With PBE+D3(BJ), we obtain for AgGaOSe in #160 an average volume per atom of 16.9 Å³/atom. In the lab, K (Im-3m) shows a work function of 2.3 eV. With r²SCAN, we obtain for K(1 1 1) in #229 (12.2 Å film) (remark: doubtful: the k-mesh, or the interpolation on it, may be too coarse) a workfunction of 2.22 eV. Calculations on rutile TiO₂(0 0 1) (7.4 Å film) with GGA-PBE yield a mean nearest-neighbour (NN) spacing of 1.879 angstrom, a slab thickness between the outermost nuclei of 5.949 angstrom and a closest atom–atom distance of 1.809 angstrom. Calculations on a 2D sheet of ZrSSe in #160 (1 layer) with LDA (remark: doubtful) yield an electron affinity of 5.97 eV. Calculations on tetragonal KHF₂ with LDA yield a calculated lowest direct band-gap energy E_dir of 7.047 eV. Calculations on MnBi₂Te₄ in #166 with MACE-MPA-0+D3(BJ) (machine-learned potential) yield a formation energy per atom of -0.23 eV per atom. Calculations on Ga₂NP(112̄0) in #160 (5.3 Å film) with PBE+D3(BJ) (remark: doubtful: it includes the strain energy of another functional's geometry) yield a surface formation energy of 0.98 J/m². Calculations on a vanadium-for-tin substitution in perovskite BaSnO₃ (14.3% V) with GGA-PBEsol yield a total magnetization of the cell of 0.926 Bohr magnetons and a maximum local spin moment of 0.878 Bohr magnetons. Calculations on Rb₂CO₃(101̄1) in #193 (4.1 Å film) with PBE0@PBE yield an electron affinity of 0.39 eV. Calculations on a slab model of the (001) surface of Co (about 10 Å thick, with Cu for the outermost Co) with GGA-PBEsol yield a mean nearest-neighbour (NN) spacing of 2.436 angstrom, a vertical distance between the top and bottom atoms of 8.712 angstrom and a distance from a substituted site to the nearest host atom in the film of 2.486 angstrom. Calculations on the (100) surface of PdNiSi2 in Pmn21 (5.1 Å film) with r²SCAN+rVV10 yield a workfunction of 4.61 eV. With LDA, we obtain for CoNiAsSb in #156 (remark: doubtful: it includes the strain energy of another functional's geometry) a formation energy per atom of -0.30 eV per atom. Calculations on MoCrSi₂(0 0 1) in #4 (4.7 Å film) with GGA-PBEsol yield a surface formation energy of 2.44 J/m². With GGA-PBEsol, we obtain for a bismuth-for-calcium substitution in SrCaTi₂O₆ in #121 (1 in 4) an energy of substitution of 5.27 eV. With WC, we obtain for ordered AlP₀.₅As₀.₅(112̄0) in #160 (5.9 Å film) (remark: doubtful: it includes the strain energy of another functional's geometry) a surface formation energy of 0.94 J/m². Calculations on a 2D sheet of LiSbO₂ in #99 (1 layer) with rev-vdW-DF2 (remark: doubtful) yield an ionisation energy of 4.83 eV.